Simulation summary

Compound & Space group & System & Theory & Calculated least direct gap [eV] & experiment \\
\hline
BaGa4Se7 & Pc, monoclinic & structure relaxed with r2SCAN+rVV10 & an optimally tuned hybrid with spin-orbit coupling & 3.03 & band gap 2.73 eV \\
6H-Ba3ZnSb2O9 & - & - & revPBE & 1.91 & - \\
LuMnO3 & P63cm & - & r2SCAN0 & 3.81 & LuMnO3 (P63cm): smallest direct gap 1.5 eV (film, direct Tauc plot) \\
CaTaO2N & Pmc21, orthorhombic & r2SCAN-optimized structure & DD-RSH-CAM with spin-orbit coupling & 3.14 & CaTaO2N (alloy, Pnma): band gap 2.44 eV \\